DFT results

With a hybrid's calculation of manganese's light (HSE06 ΔSCF on r²SCAN+U's structure, scaled to measurement), we obtain for Ca2Ge3O8 (space group C2/m) a Mn²⁺ photoluminescence (PL) energy of 2.091 eV.
With r²SCAN+rVV10, we obtain for Ca2CdTe3 (space group Cc) a calculated band gap E_g of 2.67 eV.
Calculations on SrV2O5 (space group Pmmn) with HSE06 yield a volume of 13.5 Å³ per atom.
With r²SCAN, we obtain for a (001)-oriented surface of orthorhombic Rb2MoO4 (space group Pnma) an ionization energy of 5.87 eV.